Task: estimate the PET-OMat-S (machine-learned potential) result for ScZr4 [I4/m].
Answer: softest optical mode frequency at q = 0 (negative if unstable) 95.83 1/cm

Task: estimate the r2SCAN+rVV10 result for hexagonal MnTe<sub>2</sub> [P6<sub>3</sub>/mmc, #194] (remark: not the ground state).
Answer: softest optical mode frequency at q = 0 (negative if unstable) 22.13 1/cm

Q: What does r2SCAN give for orthorhombic Cs<sub>3</sub>Au<sub>2</sub>I [Immm, #71] (remark: without LO-TO splitting)?
A: The maximum zone-center phonon frequency (no LO-TO splitting) is 84 1/cm.

Task: estimate the SevenNet-0 (machine-learned potential) result for rhombohedral Sc<sub>2</sub>Ru<sub>3</sub>Pt [R-3m, #166].
Answer: softest optical mode frequency at q = 0 (negative if unstable) 43.83 1/cm

Q: What does PBEsol give for trigonal SrMg<sub>2</sub>P<sub>2</sub> [P-3m1, #164] (+1.6% [0001] uniaxial strain) (remark: without LO-TO splitting)?
A: The maximum zone-center phonon frequency (no LO-TO splitting) is 313 1/cm.

As measured, ZrGeO4 (I41/a) has a volume of 10.41 Å³/atom (diffraction).
Q: What does PET-MAD-S 1.6 (machine-learned potential) give for tetragonal ZrGeO<sub>4</sub> [I4<sub>1</sub>/a, #88]?
A: The volume is 10 Å³/atom.

Task: estimate the PBEsol result for tetragonal Cu<sub>2</sub>AgAlS<sub>4</sub> [I-42m, #121].
Answer: second-order elastic constant C<sub>33</sub> 98.15 GPa, second-order elastic constant C<sub>44</sub> 23.45 GPa and ν<sub>VRH</sub> 0.415

Task: estimate the HSE06 result for cubic Zr<sub>2</sub>MoPt [Fm-3m, #225].
Answer: density of states N(E) averaged over approximately E<sub>F</sub> ± 0.2 eV 0.330 states/eV per atom, Fermi-surface average of v<sub>F</sub> 4.675 10⁵ m/s, arithmetic mean of the Voigt and Reuss shear moduli 84.84 GPa, VRH-averaged elastic modulus E 220.1 GPa, second-order elastic constant C<sub>11</sub> 324.4 GPa and second-order elastic constant C<sub>12</sub> 108.8 GPa

Q: What does r2SCAN give for AuSnSb2 [Cmmm]?
A: The E<sub>f</sub> is 0.0 eV per atom.

Task: estimate the PBEsol+SOC result for tetragonal TaPt [P4/mmm, #123].
Answer: volume 16 Å³/atom

Experiment gives unstrained Zn2PN3 (Cmc21) a band gap of 3.8 eV (powder, 295 K, diffuse reflectance).
Task: estimate the DD-RSH-CAM result for wurtzite-derived Zn<sub>2</sub>PN<sub>3</sub> (-1% [100] uniaxial strain).
Answer: calculated E<sub>gap</sub> 4.9 eV

Q: What does rVV10 give for monoclinic HfSn<sub>2</sub>Se<sub>4</sub>Te<sub>2</sub> [C2/m, #12]?
A: The E<sub>f</sub> is -0.5 eV per atom.

Q: What does rev-vdW-DF2 give for orthorhombic TeO<sub>3</sub> [Pnma, #62]?
A: The calculated lowest direct band-gap energy E<sub>dir</sub> is 1.345 eV.

Q: What does PET-OMAD-S (machine-learned potential) give for orthorhombic RhAsTe [Pmn2<sub>1</sub>, #31] (remark: without LO-TO splitting)?
A: The maximum zone-center phonon frequency (no LO-TO splitting) is 250 1/cm.

Experiment gives ScCo2Sn (Fm-3m) a volume of 14.81 Å³/atom (diffraction).
Task: estimate the r2SCAN result for Heusler ScCo<sub>2</sub>Sn.
Answer: volume 15 Å³/atom

Task: estimate the PBEsol result for rhombohedral ordered In<sub>0.8</sub>Ga<sub>0.2</sub>P<sub>0.4</sub>Sb<sub>0.6</sub> [R3m, #160].
Answer: compression modulus 51 GPa

Task: estimate the PET-OMat-S (machine-learned potential) result for tetragonal Ca<sub>2</sub>MgNAs [P4/mmm, #123] (remark: without LO-TO splitting).
Answer: maximum zone-center phonon frequency (no LO-TO splitting) 543 1/cm

Task: estimate the PBEsol result for hexagonal CuScSn [P6<sub>3</sub>mc, #186].
Answer: softest optical mode frequency at q = 0 (negative if unstable) 99.43 1/cm

Task: estimate the r2SCAN result for orthorhombic V<sub>3</sub>Cr<sub>2</sub>W<sub>7</sub> [Immm, #71] (+1.2% biaxial strain parallel to (100)).
Answer: calculated E<sub>gap</sub> 0.0 eV

Q: What does SevenNet-l3i5+D3(BJ) (machine-learned potential) give for Cd3Hg2S5 [R3m]?
A: The softest optical mode frequency at q = 0 (negative if unstable) is 18.89 1/cm.

Q: What does r2SCAN give for Sr2AlAsO6 [Fm-3m] (-1% uniaxial strain along [111]) (remark: without LO-TO splitting)?
A: The maximum zone-center phonon frequency (no LO-TO splitting) is 809 1/cm.

Q: What does MACE-MPA-0+D3(BJ) (machine-learned potential) give for rhombohedral Mg<sub>2</sub>AsPS<sub>6</sub> [R3, #146]?
A: The softest optical mode frequency at q = 0 (negative if unstable) is 99.63 1/cm.

Q: What does PBEsol give for Rb3Bi3Te2SSe3 [Cm] (on the lattice of K3Bi3Te2SSe3) (remark: without LO-TO splitting)?
A: The maximum zone-center phonon frequency (no LO-TO splitting) is 202 1/cm.

Q: What does PBEsol give for rhombohedral ordered In<sub>0.4</sub>Ga<sub>0.6</sub>As<sub>0.4</sub>Sb<sub>0.6</sub> [R3m, #160] (-1% biaxial strain parallel to (10-10))?
A: The softest optical mode frequency at q = 0 (negative if unstable) is 27.20 1/cm.

Experiment gives YSF (P63/mmc) a volume of 19.88 Å³/atom (diffraction).
Q: What does GAM give for tetragonal YSF?
A: The volume is 17 Å³/atom.

Task: estimate the PBEsol result for orthorhombic Ta<sub>3</sub>Ru [Cmcm, #63].
Answer: E<sub>f</sub> -0.2 eV per atom

Q: What does HSE06 give for tetragonal Cu<sub>3</sub>Al [I4/mmm, #139] (keeping the Co<sub>3</sub>Al lattice) (remark: without LO-TO splitting)?
A: The maximum zone-center phonon frequency (no LO-TO splitting) is 304 1/cm.

Q: What does r2SCAN give for BeAg2SnTeSe3 [P1]?
A: The average electron effective mass is 0.12 m0.

Task: estimate the PBEsol result for LaMg2As2 [C2/m].
Answer: density of states N(E) averaged over approximately E<sub>F</sub> ± 0.4 eV 0.359 states/eV per atom

Task: estimate the HSE06 result for Al3As2Sb [P3m1] (at 1 GPa).
Answer: calculated E<sub>gap</sub> 1.1 eV

Task: estimate the r2SCAN result for hexagonal Li<sub>5</sub>Se [P-62m, #189].
Answer: E<sub>f</sub> -0.5 eV per atom

Task: estimate the PBEsol result for orthorhombic HfNbN<sub>2</sub> [Pmma, #51].
Answer: resistivity ρ at 300 K 26 μΩ cm